Computed values

Ti3CrAl2 (Cmmm) was studied in r2SCAN meta-GGA, where its cell volume per atom equals 15.2 Å^3/atom.
Within r2SCAN meta-GGA, HfZr2 (P6/mmm, hexagonal) is found to have a cell volume per atom of 22.6 Å^3/atom.
MgSi2 (P4332, cubic) was studied in r2SCAN meta-GGA, where its cell volume per atom equals 19.3 Å^3/atom.
Rb2IrN2 (P-3m1, trigonal) was studied in r2SCAN meta-GGA, where its cell volume per atom equals 25.4 Å^3/atom.
Within r2SCAN meta-GGA, Cr (Im-3m) is found to have a cell volume per atom of 13.0 Å^3/atom. Experiment gives Cr (Im-3m) a volume of 11.99 Å³/atom (diffraction).
Pd2SnSe3 (P-3m1, trigonal) was studied in r2SCAN meta-GGA, where its cell volume per atom equals 21.2 Å^3/atom.
Within r2SCAN meta-GGA, AgSbSe (Pnma, orthorhombic) is found to have a cell volume per atom of 29.5 Å^3/atom.
Cd3BeS4 (I-42m, tetragonal) was studied in HSE06 hybrid DFT, where its cell volume per atom equals 22.1 Å^3/atom.
Fe2Be (I4/mcm, tetragonal) was studied in r2SCAN meta-GGA, where its cell volume per atom equals 10.2 Å^3/atom.
Within HSE06 hybrid DFT, NaSmMo2O8 (I-4, tetragonal) is found to have a cell volume per atom of 13.2 Å^3/atom.
Within r2SCAN meta-GGA, ordered Mg0.5Hg0.5Te (I-42d, tetragonal) is found to have a cell volume per atom of 34.7 Å^3/atom.
Within r²SCANh, BaZr5O11 (P21/c) is found to have a cell volume per atom of 14.7 Å^3/atom.
Within HSE06 hybrid DFT, ordered In0.25Al0.75P (P-43m, cubic) is found to have a cell volume per atom of 21.7 Å^3/atom.
LaNi4Zn8 (I4/mmm, tetragonal) was studied in r2SCAN meta-GGA, where its cell volume per atom equals 14.2 Å^3/atom.
Within r2SCAN meta-GGA, LiSbTeO6 (P-31c, trigonal) is found to have a cell volume per atom of 12.2 Å^3/atom.
Cu3Mg2SbO6 (R-3c, rhombohedral) was studied in r2SCAN meta-GGA, where its cell volume per atom equals 11.8 Å^3/atom.
ScCoGa5 (P4/mmm, tetragonal) was studied in r2SCAN meta-GGA, where its cell volume per atom equals 15.8 Å^3/atom.
Within r2SCAN meta-GGA, TiW8 (I4/mmm) is found to have a cell volume per atom of 15.8 Å^3/atom.
Within r2SCAN meta-GGA, Na2US3 (C2/m, monoclinic) is found to have a cell volume per atom of 23.2 Å^3/atom.
NaNdBr4 (P-1, triclinic) was studied in r²SCAN+rVV10, where its cell volume per atom equals 30.3 Å^3/atom.
Sn4TeSe3 (Pm) was studied in HSE06+D3, where its cell volume per atom equals 26.6 Å^3/atom.
CuAg (P4/mmm) was studied in r2SCAN meta-GGA, where its cell volume per atom equals 14.4 Å^3/atom.
Sb3AsS6 (Pmc21, orthorhombic) was studied in r²SCAN+rVV10, where its cell volume per atom equals 24.0 Å^3/atom.
Hg3GeI2 (Cmce, orthorhombic) was studied in r²SCAN+rVV10, where its cell volume per atom equals 36.0 Å^3/atom.